DFT results

Compound	Space group	System	Theory	Remark	Result	measured
fcc platinum	-	-	DFT-LDA	doubtful	density of states within about 0.4 eV of the Fermi level 1.488 states/eV per atom	-
ScBiSb2Se2Te4	-	sheet	WC	-	electron affinity 4.4 eV	-
beta-carborundum	-	substitutional P on the Si site (P$_\text{Si}$), on 1 of 27 sublattice sites	DFT (PBE)	-	computed widest gap near the Fermi level 1.329 eV; computed gap between filled and empty levels 0.000 eV	undoped SiC (3C, F-43m): band gap 2.36 eV (298 K)
VW$_2$Si$_6$(001) slab	Fmmm	t$_{film}$ = 20.4 Å	RPBE	-	work function 4.2 eV	-
Ge$_2$Si	P2$_1$/m	-	DFT (PBE)	-	lattice constant a 3.989 Å; lattice constant b 6.578 Å; lattice constant c 10.53 Å	-
In$_2$AlGaO$_6$	Cm	-	DFT (PBE)	-	mean distance from Ga to its 4 nearest neighbours 1.913 Å; mean distance from Al to its 4 nearest neighbours 1.936 Å	-
WNi(110) slab	P4/mmm	t$_{film}$ = 7.5 Å	DFT (PBE)	-	density of states within about 0.2 eV of the Fermi level 0.920 states/eV per atom	-
In$_6$P$_4$SbAs	Pm	-	DFT (PBE)	doubtful: it includes the strain energy of another functional's geometry	energy of mixing from In3P2As and In3P2Sb in the Pm structure 3.719 meV/atom	-
titanium(IV) oxide(B)	C2/m	(100) slab, t$_{film}$ = 5.9 Å	SevenNet-l3i5 (machine-learned potential)	-	surface energy 0.4 J/m²	TiO2 (rutile, P42/mnm): mean surface energy 2.2 J/m² (calorimetry)
HfSeTe	P3m1	sheet, 3 layers	DFT-LDA	doubtful	work function 5.0 eV	-
Bi$_2$O$_2$Te (bismuth oxytelluride)	I4/mmm	(101) slab, t$_{film}$ = 3.8 Å	DFT (PBEsol)	-	electron affinity 3.8 eV	-
Rb2SiF6	Fm-3m	(110) surface, 6.1 Å film	optB88-vdW	-	electron affinity 1.1 eV	-
In$_2$GaAl$_3$N$_6$	P31m	substitutional Ge on the In site (Ge$_\text{In}$), on 1 of 6 sublattice sites	DFT (PBE)	-	computed widest gap near the Fermi level 1.483 eV; computed gap between filled and empty levels 0.000 eV	-
ordered Ga$_{0.5}$Al$_{0.5}$Sb(11$\bar{2}$0) slab	R3m	t$_{film}$ = 8.6 Å	HSE06@PBE	-	electron affinity 3.8 eV	-
KFe$_2$As$_2$	I4/mmm	substitutional Pt on the Fe site (Pt$_\text{Fe}$), on 1 of 10 sublattice sites	DFT (r2SCAN)	doubtful: it includes the strain energy of another functional's geometry	substitution energy -2.6 eV	-
MoCoSi(100) slab	Pnma	t$_{film}$ = 12.1 Å	revPBE	doubtful: it includes the strain energy of another functional's geometry	surface energy 2.9 J/m²	-
BaNi$_2$As$_2$	C2/m	-	DFT (PBE)	-	density of states within about 0.2 eV of the Fermi level 0.723 states/eV per atom	-
CuInS$_2$ (copper indium disulfide)	P3m1	-	DFT (PBE)	-	lattice constant a 3.948 Å; lattice constant c 6.512 Å; density 4.582 g/cm³; mean distance to the nearest neighbour 2.377 Å; shortest distance between two atoms 2.329 Å	CuInS2 (chalcopyrite, I-42d): density 4.75 g/cm³
AlB$_2$N$_3$(100) slab	I$\bar{4}$m2	t$_{film}$ = 6.8 Å	DFT (PBEsol)	-	computed band gap 1.4 eV	-
monoclinic ZrO2	P21/c	(010) surface, 5.2 Å film	DFT (r2SCAN)	-	ionization potential 4.0 eV	-
Ti$_2$ZrSSe$_5$	P3m1	neutral S-on-Se antisite defect (S$_\text{Se}$) (site 4 of 5), 36-atom simulation cell	DFT-LDA	-	density of states within about 0.4 eV of the Fermi level 0.272 states/eV per atom	-
NiAg	R$\bar{3}$m	substitutional Zn on the Ag site (Zn$_\text{Ag}$), on 1 of 16 sublattice sites	SevenNet-l3i5 (machine-learned potential)	-	substitution energy -1.0 eV	-
BiSb$_7$Te$_3$Se$_3$	Cm	-	DFT (PBE)	-	density 6.311 g/cm³; mean distance to the nearest neighbour 2.932 Å; lattice constant a 27.95 Å; lattice constant b 4.288 Å; lattice constant c 7.410 Å; β of the conventional cell 95.10 °	-
C49 hafnium disilicide(110) slab	-	t$_{film}$ = 3.6 Å	PW91	-	computed band gap 0.0 eV	bulk HfSi2 (Cmcm): band gap 0 eV (metallic, no gap)
K$_2$PdCl$_6$ (dipotassium hexachloropalladate)	Fm$\bar{3}$m	-	PET-OMat-S+D3(BJ) (machine-learned potential)	-	volume 25 Å³ per atom	volume 24.86 Å³/atom (diffraction)
Zr$_6$GaTe$_2$	P$\bar{6}$2m	-	DFT (r2SCAN)	-	formation energy -0.7 eV per atom	-
ZrSi2	Cmcm	(001) surface, 9.1 Å film	PET-OMAD-S (machine-learned potential)	-	surface energy 1.7 J/m²	-
Ga5P4As	Imm2	Si substituting for Ga (next to 4 P), 10% Si	DFT (PBE)	-	lattice constant a 3.985 Å; lattice constant b 19.60 Å; lattice constant c 5.464 Å; mean distance from the doped site to its 4 nearest neighbours 2.305 Å; change in volume per atom -0.204 %	-
Hf$_3$NbN$_4$	Pm$\bar{3}$m	substitutional Zr on the Hf site (Zr$_\text{Hf}$), on 1 of 12 sublattice sites	DFT (PBE)	-	density of states within about 0.4 eV of the Fermi level 0.390 states/eV per atom	-
Cd$_3$ZnS$_3$Se	P3m1	neutral vacant S site (Vac$_\text{S}$) (site 2 of 3), 32-atom supercell, referenced to the pure elements	DFT (PBE)	-	formation energy 2.6 eV	-
Ru$_2$B$_3$(10$\bar{1}$0) slab	P6$_3$/mmc	t$_{film}$ = 10.0 Å	DFT (PBEsol)	-	mean distance to the nearest neighbour 2.004 Å; distance between the film's outermost nuclei 8.155 Å; shortest distance between two atoms 1.752 Å	-
ordered Ta$_{0.5}$Nb$_{0.5}$C(11$\bar{2}$0) slab	P$\bar{6}$m2	t$_{film}$ = 9.0 Å	DFT-LDA	-	density of states within about 0.2 eV of the Fermi level 0.567 states/eV per atom	-